DFT results

compound	space group	case	functional	remark	result	measured
Mg3S2Se (010)	#71	film 10.6 angstroms in thickness	HSE06	-	calculated bandgap 3.2 eV	-
L21 ScNi2Ga (110)	-	film 4.2 angstroms in thickness	HSE12s	-	calculated bandgap 0.0 eV	-
ScTaCo2Bi2	#31	-	r²SCAN	-	formation energy from the elements -0.2 eV atom⁻¹	-
VMn2Zn (110)	#123	film 6.2 angstroms in thickness	PBEsol	doubtful	workfunction 4.9 eV	-
ScRh4Ga3	#166	Pd dopant on a Rh site (8-fold site), sublattice concentration 1/16	r²SCAN	-	unit-cell parameter a 4.326 Å; lattice constant c 21.05 Å; average distance from the dopant site to its 8 nearest neighbors 2.656 Å; relative change in volume per atom 0.446 %	-
TaMo2	Fd-3m	-	r2SCAN+SOC	-	formation energy from the elements 0.0 eV atom⁻¹	-
B11 TiAu	-	Re dopant on an Au site, sublattice concentration 1/16	r2SCAN+SOC	doubtful: the average over energy may be far from the value at the Fermi level itself, and can even change the other way	electronic density of states near the Fermi level (within about 0.4 eV) 0.617 states/eV per atom	-
AlB3N2P2	#8	-	r2SCAN+D3(BJ)	-	formation energy from the elements -0.4 eV atom⁻¹	-
In3Te (110)	#62	film 8.8 angstroms in thickness	WC	doubtful: it includes the strain energy of another functional's geometry	surface energy σ 0.3 J/m2	-
Nb4VTl	Amm2	-	HSE06	-	calculated bandgap 0.0 eV	-
Fe2Co	#187	-	PBEsol+DMFT	-	largest screened d-shell local moment in the paramagnetic phase 0.700 μB; maximum short-time (τ = 0) d-shell moment 1.954 μB; quasiparticle mass enhancement 1.667	-
W3MoS6Te2	#156	-	HSE06+D3(BJ)	-	calculated gap between the highest occupied and lowest unoccupied levels 0.041 eV	-
Zr2VAuN	#123	Cr dopant on a vanadium site, doped with 25% chromium	PBEsol+DMFT	-	largest screened d-shell local moment in the paramagnetic phase 2.615 μB; maximum short-time (τ = 0) d-shell moment 3.123 μB	-
scheelite-type scandium vanadate	#88	In dopant on a Sc site, sublattice concentration 1/4	evGW0@r2SCAN	-	calculated largest energy gap near the Fermi level 4.434 eV; calculated gap between the highest occupied and lowest unoccupied levels 4.434 eV	undoped ScVO4 (I41/amd): optical gap = 3.49 eV (77 K, lowest band of the luminescence excitation spectrum)
Nb2CrRuN2	#99	-	HSE06	-	electronic density of states near the Fermi level (within about 0.2 eV) 0.295 states/eV per atom	-
ZrTiGe2Te2	#99	-	PBEsol	-	unit-cell parameter a 3.789 Å; lattice constant c 8.332 Å	-
B5P2As2Sb	#160	neutral As vacancy defect (site 1 of 2), 30-site supercell	r²SCAN	-	average outward breathing displacement of the defect's nearest neighbours 0.088 Å; largest displacement magnitude among host-lattice atoms 0.172 Å	-
CuZnAs	Cmc21	-	MS1	-	electronic density of states near the Fermi level (within about 0.4 eV) 0.109 states/eV per atom	-
FeIr2Pt	-	thin film exposing the (100) face, ~8 Å thick	HSE06	-	electronic density of states near the Fermi level (within about 0.2 eV) 0.480 states/eV per atom; spin polarization near EF 2.35 %; maximum local spin moment 3.630 μB	-
NiAu4 (110)	#87	film 4.5 angstroms in thickness	mBEEF	doubtful: it includes the strain energy of another functional's geometry	surface energy σ 1.0 J/m2	-
InGeTe	#166	Sn dopant on an In site, sublattice concentration 1/8	r2SCAN+D3(BJ)	doubtful	lattice constant c 36.70 Å	-
LaBiO2Se (010)	#11	film 6.1 angstroms in thickness	mTASK	-	E_vac − E_VBM 4.2 eV	-
CaLaPt4Sn2	P-6m2	-	rMS-RPBEl	-	electronic density of states near the Fermi level (within about 0.4 eV) 0.491 states/eV per atom	-
Ti5CN4	#139	neutral Ti vacancy defect (next to 4 C and 2 N), 50-atom supercell, elemental reference states	optB88-vdW	doubtful: it includes the strain energy of another functional's geometry	formation enthalpy 5.5 eV	-
RbMoPO5Cl (100)	#129	film 6.5 angstroms in thickness	HSE06	-	EA 3.0 eV	-
Li2NiO2	-	thin film exposing the (0001) face, ~10 Å thick	PBEsol	-	EA 1.2 eV	-
Na2ThAg2Se4	#12	-	PBEsol	-	me* 0.26 m_0	-
Ta5Mo4 (110)	#139	film 13.6 angstroms in thickness	HSE06	-	workfunction 4.8 eV	-
PtCu2Al	I-4m2	Si substituting for Al, 1 in 8	PET-OMat-S (machine-learned potential)	-	substitution energy E_sub 0.8 eV	-
Cu2CoSiO5	#12	-	HSE06	doubtful	calculated bandgap 1.3 eV	-
Zr3GeN	Cmcm	C substituting for N, 1 in 6	PBEsol	-	electronic density of states near the Fermi level (within about 0.4 eV) 0.495 states/eV per atom	-
NiAu4Ag	#123	neutral Au vacancy defect (next to 4 Ag and 8 Au), 24-atom supercell, elemental reference states	WC	doubtful: it includes the strain energy of another functional's geometry	formation enthalpy 1.2 eV	-